* wurtzite AlAs [P63mc]: GGA-PBE (remark: doubtful) electron effective mass m* 0.19 m_e [experiment: AlAs (zinc blende, F-43m): electron mass 0.71 m_e (density-of-states)]
* C, 2D form, under an in-plane biaxial strain of -1.5%: GFN1-xTB (tight binding) elastic strain energy 18.46 meV per atom, mean in-plane 2D stress (positive = tensile) -7.824 N/m
* S2W [P63/mmc], (0001) biaxial strain, ε = +2%: PBE+D3(BJ) lattice parameter a 3.217 Å, c-axis length 12.06 Å, theoretical density 7.615 g/cm^3, mean NN distance 2.421 Å, smallest first-neighbour distance of sulfur 2.421 Å, largest S–ligand distance in the first coordination shell 2.421 Å [experiment: unstrained S2W (hexagonal 2H, P63/mmc): a = 3.153, c = 12.343 Å (powder, 300 K, X-ray PDF refinement); unstrained S2W (tungstenite, P63/mmc): density 7.7325 g/cm³ (X-ray)]
* GaAl3O6 [R3], -0.75% biaxial strain in the (0001) plane: MACE-MPA-0 (machine-learned potential) (remark: without LO-TO splitting) ω_max(Γ) 719 cm^-1
* Li4O4Ti [Cmcm], ε_[001] = -0.5%, uniaxial: LDA (remark: doubtful: the k-points may have missed a band edge, or a crossing of bands) electron effective mass m* 4.77 m_e
* CMo2N3Nb2 [P2/m], ε_[010] = +2%, uniaxial: r²SCAN electronic DOS in a window of about ±0.2 eV centered on the Fermi energy 0.250 states/eV per atom
* Pb3S2Se [I4/mmm], +2.4% biaxial strain in (001), no Poisson relaxation: GGA-PBE softest optical mode frequency at q = 0 (negative if unstable) -68.08 cm^-1
* AlMn3Si [Pm-3m], pressurized to 10 GPa: GGA-PBE lattice parameter a 4.196 Å, theoretical density 4.942 g/cm^3, mean NN distance 2.272 Å, average Si-site bond length (6 nearest neighbors) 2.098 Å
* Na3TaO8 [I-42m]: HSE06@PBE calculated minimum direct band gap 5.102 eV
* Co5Na2O14Si4 [P-1]: PBE+U calculated band gap on the k-point mesh, which may exceed the true gap (0 if below 0.1 eV) 2.59 eV
* IrS4V [P21/c], pressurized to 5 GPa: GGA-PBE average volume per atom 15.3 Å3/atom
* W2SSe3 [P3m1]: LDA (remark: doubtful: it includes the strain energy of another functional's geometry) heat of formation -0.65 eV/atom